crystal, system, method, volume [Å³ per atom], experimental value
vacancy-ordered double perovskite cesium tin(IV) chloride, -1% biaxial strain in the (001) plane, PBEsol, 30.4, unstrained Cs2SnCl6 (Fm-3m): volume = 30.97 Å³/atom (diffraction)